First-principles data

orthorhombic In5 N2 P3 in #44 by MACE-MPA-0 (machine-learned potential) => average volume per atom 21.7 Å3/atom
cubic Al1 Ge2 O6 Ta1 in #225 by MACE-MPA-0 (machine-learned potential) => average volume per atom 11.6 Å3/atom
orthorhombic Al1 As3 Ga5 P3 in #25 by GFN1-xTB (tight binding) => average volume per atom 22.9 Å3/atom
beta-TiPt by TPSS => average volume per atom 15.8 Å3/atom; vs experiment: volume 16.26 Å³/atom (diffraction)
trigonal Co1 Fe1 in #164, under biaxial strain of -1.5% in the (101̄0) plane by EAM (force field) => average volume per atom 11.2 Å3/atom; vs experiment: unstrained Co1 Fe1 (Pm-3m): volume 11.66 Å³/atom (diffraction)
cubic O4 Si1 Sn1 in #216 by DFT-r2SCAN => average volume per atom 22.1 Å3/atom
trigonal Co2 Pd1 in #164 by PET-OMat-S (machine-learned potential) => average volume per atom 12.6 Å3/atom
VTi3Si3Ge in Pm by PET-OMat-S (machine-learned potential) => average volume per atom 14.8 Å3/atom
orthorhombic Ba1 Ca1 O6 Ti2 in #44, under biaxial strain of +1% in the (100) plane by CHGNet 0.3.0 (machine-learned potential) => average volume per atom 13.2 Å3/atom
orthorhombic O4 Ta1 V1 in #65, at 5 GPa by PET-OMat-S (machine-learned potential) => average volume per atom 11.3 Å3/atom
orthorhombic Ir1 O4 Sn1 in #65 by DFT-PBE => average volume per atom 11.9 Å3/atom
TiPtS2Se2 in P-3m1, +2% biaxial strain in the (0001) plane by GFN1-xTB (tight binding) (remark: doubtful: it relaxed to a cell whose proportions differ from the given one's by over 8%) => average volume per atom 18.2 Å3/atom
rhombohedral Ge1 Si9 in #160 by Tersoff (force field) => average volume per atom 20.3 Å3/atom
wurtzite GaP in #186 by DFT-r2SCAN => average volume per atom 20.3 Å3/atom; vs experiment: GaP (F-43m): volume 20.24 Å³/atom (diffraction)
tetragonal Hf3 O8 Sn1 in #123 by DFT-PBE => average volume per atom 11.1 Å3/atom
monoclinic Ge2 Ni3 Ru1 Si2 in #6 by DFT-r2SCAN => average volume per atom 13.0 Å3/atom
monoclinic As1 O6 Sb1 Tl6 in #8, at 1 GPa by SevenNet-0 (machine-learned potential) => average volume per atom 22.2 Å3/atom
trigonal Te, under biaxial strain of -0.8% in the (0001) plane by PET-MAD-S 1.6+D3(BJ) (machine-learned potential) => average volume per atom 34.6 Å3/atom; vs experiment: unstrained Te (P3121): volume 34.00 Å³/atom (diffraction)
orthorhombic S2 Se1 Zn3 in #44, under biaxial strain of -3% in the (010) plane by DFT-PBEsol => average volume per atom 19.5 Å3/atom
monoclinic Ge1 O8 Zr3 in #10 by MACE-MPA-0 (machine-learned potential) => average volume per atom 12.4 Å3/atom; vs experiment: Ge1 O8 Zr3 (I-42m): volume 10.91 Å³/atom (diffraction)
CuPt-ordered Ga₂PAs by DFT (LDA) => average volume per atom 20.7 Å3/atom
BiInSb2Te6 in R3m, at 0.5 GPa by DFT (LDA) => average volume per atom 30.9 Å3/atom
Na3LiCl3I in R3m, +2% biaxial strain in the (0001) plane by DFT-PBEsol => average volume per atom 23.7 Å3/atom
tetragonal O2 V1 in #139, non-spin-polarized by DFT-PBEsol => average volume per atom 23.1 Å3/atom; vs experiment: O2 V1 (P21/c): volume 9.84 Å³/atom (diffraction)